First-principles data

W-Ir compound WIr, (100) film, ~11 Å thick, outermost Ir replaced by Ni
functional: PBEsol
work function: 4.76 eV

B1 ScSe (001), 10.9 Å slab
functional: PBEsol
work function: 3.35 eV

C40 TaSi2 in P6422, (0001) surface, 4.4 Å film
functional: PW91
work function: 4.20 eV
measured: TaSi2 (P6222): work function = 4.71 eV (298 K)

Ru-Al compound RuAl, (110) film, ~8 Å thick, outermost Al replaced by Ta
functional: PBEsol
work function: 5.05 eV

SnGeSb4Te8 in Cm, sheet, 2 layers
functional: rVV10
remark: doubtful
work function: 4.48 eV

LaScTe in P4/nmm, (100) surface, 11.1 Å film
functional: r²SCAN
work function: 3.05 eV

PtNiSi2 (platinum nickel silicide) in Pmc21, #26, (010) surface plane, 17.6 Å slab
functional: PBE
work function: 4.70 eV

Co2HfSi2 in I4/mmm, (100) surface, 7.4 Å film
functional: PBE
work function: 4.32 eV

Al-Cu compound Al2Cu in P-3m1, #164, (10-10) surface plane, 12.5 Å slab
functional: PBE
work function: 4.10 eV

NiAs-type CrTe (11-20) in P63/mmc, #194, 4.0 Å slab
functional: PBEsol
work function: 4.23 eV

PdNiSi2 in Pmn21, (100) surface, 5.1 Å film
functional: PBE
work function: 4.40 eV

Al2NP (10-10) in R-3m, #166, 4.6 Å slab
functional: revPBE
work function: 4.77 eV

Cd2NF (11-20) in R-3m, #166, 5.2 Å slab
functional: PBEsol
work function: 4.69 eV

Li4CaN2 (lithium calcium nitride) in I41/amd, #141, (110) surface plane, 6.6 Å slab
functional: PBE+D3
work function: 3.31 eV

C49 ZrSi2 (001), 5.5 Å slab
functional: LDA
work function: 4.52 eV
measured: ZrSi2 (Cmcm): work function = 3.95 eV

C in R-3m, sheet, 3 layers
functional: LDA
remark: doubtful
work function: 4.60 eV
measured: C (graphene, P63/mmc): work function = 4.34 eV (monolayer, film)

Ta2WSi6 in C222, (001) surface, 19.6 Å film
functional: r²SCAN
work function: 4.01 eV

Ta2CAl (11-20) in R-3m, #166, 9.2 Å slab
functional: PBEsol
work function: 3.87 eV

VO2(R), (100) surface plane, 9.1 Å slab
functional: PBEsol
work function: 5.76 eV
measured: VO2 (P21/c): work function = 4.81 eV

Cu3Au-type TiPt3 (111), 9.0 Å slab
functional: PBEsol
work function: 5.37 eV
measured: work function = 5.02 eV (single crystal, (111) face, ultraviolet photoelectron spectroscopy)

VPBr in P63mc, #186, sheet, 3-layer stack
functional: LDA
remark: doubtful
work function: 4.15 eV

Hf-Zr-Au-Cu compound Hf2Zr2AuCu in C2/m, #12, (100) surface plane, 5.6 Å slab
functional: PBE
work function: 3.81 eV

TaNb3AsP3 (010) in Cm, #8, 6.7 Å slab
functional: optB88-vdW
work function: 4.90 eV

Ir-Co compound IrCo2 in Immm, #71, (100) surface plane, 6.4 Å slab
functional: PBE
remark: doubtful
work function: 4.59 eV